First-principles data

[DFT-r2SCAN] Nb5TaO15 (P1): harmonic average of the effective mass of holes over crystal directions = 2.001 m₀, Ta2O5–Nb2O5 mixing energy (Cm endmembers as reference) = -1.978 meV per atom
[vdW-DF] AlBN2 (P3m1), (11-20) slab, 7.2 Å film (remark: doubtful: it includes the strain energy of another functional's geometry): surface energy per unit area = 1.26 J m-2
[r2SCAN+rVV10] GaPd2 (Pnma), (001) slab, 3.9 Å film: mean density of states in a window of roughly ±0.2 eV centred on EF = 0.540 states/eV per atom
[optB88-vdW] ReWSe4 (Cm): E_form = -0.31 eV atom⁻¹
[rev-vdW-DF2] Ni2Cl3Br (C2/m): atomic volume = 20.5 A^3/atom
[DFT-PBEsol] GaIn3Te4 (I422): unit-cell parameter a = 8.171 Å, unit-cell parameter c = 7.045 Å, density = 6.527 g/cm^3, ⟨dNN⟩ = 2.987 Å, average bond length from In to its 4 closest atoms = 3.038 Å
[DFT (LDA)] SiO2 (silicon(IV) oxide) (I4/mcm), neutral interstitial Si (Si_i), 24-atom cell, Si-rich (remark: doubtful: it includes the strain energy of another functional's geometry): formation enthalpy = 3.42 eV
[DFT-PBE] Cu2LaSi2 (I4/mmm) (remark: doubtful: it includes the strain energy of another functional's geometry): E_form = -0.59 eV atom⁻¹
[PBE+D3(BJ)] NbTa3S7Se (P3m1): unit-cell parameter a = 3.317 Å, unit-cell parameter c = 23.52 Å
[PBE0@PBE] Zn2SSe (Cm), (010) slab, 5.8 Å film: ionisation energy = 7.11 eV
[PBEsol+D3(BJ)] HgCdTe2 (P3m1), (11-20) slab, 4.6 Å film (remark: doubtful: it includes the strain energy of another functional's geometry): surface energy per unit area = 0.36 J m-2
[DFT-HSE06] Ge3Si (P63mc), (10-10) slab, 6.9 Å film, hydrogen-capped: theoretical E_gap = 1.80 eV
[HSE03] InGaTe2, sheet: ionisation energy = 5.68 eV
[PBE0@PBE] MgZnO2 (P3m1), (11-20) surface, 8.2 Å film: theoretical min. direct gap = 4.553 eV; vs experimental value: MgZnO2 (alloy, P63mc): band gap = 4.5 eV (film)
[MACE-MPA-0 (machine-learned potential)] ZnK4PAs (R3m): atomic volume = 35.7 A^3/atom
[DFT-PBEsol] Si4C3Ge (Pm): unit-cell parameter a = 5.406 Å, lattice constant b = 3.187 Å, unit-cell parameter c = 5.787 Å, lattice angle β of the conventional cell = 90.32 degrees
[DFT-PBEsol] NiFe4 (I4/m): unit-cell parameter a = 6.256 Å, unit-cell parameter c = 2.835 Å, density = 8.444 g/cm^3, ⟨dNN⟩ = 2.427 Å, shortest interatomic contact = 2.422 Å
[DFT-PBEsol] Ir3Pt (Pmmn), (010) surface, 5.8 Å film: theoretical E_gap = 0.00 eV
[DFT-PBE] Au2Mn (I4/mmm), (001) slab, 8.7 Å film (remark: doubtful: it includes the strain energy of another functional's geometry): surface energy per unit area = 1.18 J m-2
[PBE+D3(BJ)] SnPtS2Se2 (C2/m), sheet, 2 layers: ⟨dNN⟩ = 2.472 Å, thickness between the outermost atoms = 8.297 Å, average layer spacing d_avg = 5.407 Å
[vdW-DF] Ni4Mn (I4/mmm), (110) slab, 6.9 Å film (remark: doubtful: it includes the strain energy of another functional's geometry): surface energy per unit area = 2.43 J m-2
[PBE+D3(BJ)] CaAgP (P-62m) (remark: doubtful: it includes the strain energy of another functional's geometry): E_form = -0.84 eV atom⁻¹
[AM05] GeCSi3 (Cm): mean density of states in a window of roughly ±0.4 eV centred on EF = 0.086 states/eV per atom
[DFT (LDA)] Hf4CN (Cmmm), (010) slab, 3.8 Å film: E_vac − EF = 3.39 eV
[DFT-PBE] VNbAs4 (Cm) (remark: doubtful): G_Hill = 92.41 GPa, E_Hill = 221.6 GPa, Poisson's ratio (Hill) = 0.199, polycrystalline P-wave velocity = 5.899 km s⁻¹, polycrystalline shear wave velocity = 3.615 km s⁻¹, Debye temperature from elastic constants = 458.9 K
[PW91] CoNiSi4 (R-3m): mean density of states in a window of roughly ±0.4 eV centred on EF = 0.219 states/eV per atom
[DFT-r2SCAN] GeSiO4 (P-421m), (100) slab, 8.7 Å film: ionisation energy = 8.84 eV
[WC] Zn2Mg3O5 (Immm), (001) slab, 22.5 Å film: theoretical E_gap = 1.43 eV
[DFT-PBE] NiMn (R-3m) (remark: doubtful): mean density of states in a window of roughly ±0.2 eV centred on EF = 1.644 states/eV per atom, mean Fermi velocity ⟨vF⟩ = 2.812 10⁵ m/s
[r2SCAN+rVV10] wurtzite indium mononitride (P63mc), (10-10) slab, 6.1 Å film (remark: doubtful: it includes the strain energy of another functional's geometry): surface energy per unit area = 1.54 J m-2
[rev-vdW-DF2] PtSeS (P3m1), Sb substituting for S (Sb_S) (site 2 of 3), 16.7% Sb: mean density of states in a window of roughly ±0.4 eV centred on EF = 0.274 states/eV per atom
[DFT-PBE] TiGeAs2O (P21): ⟨dNN⟩ for Ge = 1.891 Å, ⟨dNN⟩ for Ti = 1.760 Å